r2SCAN+U gives orthorhombic MnAl2TeO8 [Cmmm, no. 65] an absolute value of the nuclear quadrupole coupling constant of aluminum of 7.09 MHz, a highest NQR transition frequency for Al of 2.04 MHz, a principal component of the electric field gradient at the tellurium site of 3.79 ×10²¹ V/m² and an asymmetry parameter η of the Te EFG tensor of 0.75.

r2SCAN+rVV10 gives monoclinic RbEuPS4 [P2_1/m, no. 11] a total magnetic moment per atom of 1.00 Bohr magnetons per atom.

r²SCAN predicts that orthorhombic Y3GaN [Cmcm, no. 63] has a largest sphere-integrated spin magnetic moment of 0.08 μ_B.

r²SCAN gives hexagonal Ba2Au3In6 [P-62m, no. 189] a Ba 5d projected DOS at the Fermi level (states/eV per Ba atom) of 0.48, an Au 5d projected DOS at the Fermi level (states/eV per Au atom) of 0.080, an In 5s projected DOS at the Fermi level (states/eV per In atom) of 0.057 and an In 5p projected DOS at the Fermi level (states/eV per In atom) of 0.50.

r²SCAN predicts that rhombohedral MgPdF6 [R-3, no. 148] has a B_0 of 39 GPa.

r2SCAN+rVV10 shifted to the HSE06 gap predicts that monoclinic C19H13ClO [Pc, no. 7] has a static refractive index n(0) of 1.95, an optical dielectric constant of 3.79, a 589 nm refractive index of 2.11, a birefringence in the long-wavelength limit of 0.556, a Δn at 589 nm of 0.756 and a reciprocal dispersive power of 5.5.

r²SCAN predicts that tetragonal Ga4Sn [I4/mmm, no. 139] has a distance between nearest gallium atoms of 2.45 Å and a d_NN(Ga–Sn) of 3.27 Å.

r²SCAN gives monoclinic Pd8Sb2As [C2/m, no. 12] a principal component of the electric field gradient at the antimony site of 3.52 ×10²¹ V/m², an asymmetry parameter η of the Sb EFG tensor of 0.14, an absolute value of the nuclear quadrupole coupling constant of antimony of 46.3 MHz, a highest NQR transition frequency for Sb of 13.8 MHz, a principal component of the electric field gradient at the arsenic site of -5.21 ×10²¹ V/m² and an asymmetry parameter η of the As EFG tensor of 0.53.

r2SCAN shifted to the HSE06 gap+SOC gives tetragonal ordered Cs0.6Na0.4I0.6Br0.4 [I4/mmm, no. 139] a static refractive index n(0) of 1.69, an optical dielectric constant of 2.86, a 589 nm refractive index of 1.73, a birefringence in the long-wavelength limit of 0.002, a Δn at 589 nm of 0.001 and a reciprocal dispersive power of 28.

r²SCAN gives hexagonal KLiZnH4 [P6_3, no. 173] a m*_DOS (electrons) of 5.2 m_0, an effective density of states at the conduction band edge at room temperature of 2.9e+20 cm^-3, a spacing of the two lowest CBs of 0.31 eV, a hole effective mass of 2.5 m_0, an effective hole mass for density of states calculations of 5.0 m_0 and a VB effective density of states at room temperature of 2.8e+20 cm^-3.

HSE06 predicts that hexagonal ordered MoTe0.5Se1.5 [P-6m2, no. 187] has a calculated bandgap energy of 0.89 eV. Experimentally, MoTe0.5Se1.5 (alloy, P63/mmc) has an optical gap of 1.42 eV (1 layer, photoluminescence peak).

r²SCAN predicts that monoclinic Co7Ir3 [C2/m, no. 12] has an electronic density of states N(E_F) with SO coupling of 0.82 per eV per atom and an atomization energy per atom with SOC of 5.12 eV/atom.